Ag7F5 [P-1] | HSE | volume: 15.6 Å³/atom
tetragonal RaRuPdSb2 [P4/nmm, No. 129] | r²SCAN | volume: 26.3 Å³/atom
Ag2HgO2 [P41212] | r²SCAN | volume: 16.2 Å³/atom; vs measured: volume 16.05 Å³/atom (diffraction)
cubic Li3La3Bi4 [I-43d, No. 220] | r²SCAN | volume: 27.0 Å³/atom
monoclinic BiVO3 [Cc, No. 9] | PBE+U | volume: 12.8 Å³/atom
hexagonal AlVN2 [P6_3/mmc, No. 194] | r²SCAN | volume: 8.3 Å³/atom
trigonal SrLu2ThO6 [P-3m1, No. 164] | r²SCAN | volume: 14.3 Å³/atom
tetragonal YCr4Al8 [I4/mmm, No. 139] | GGA-PBE | volume: 15.9 Å³/atom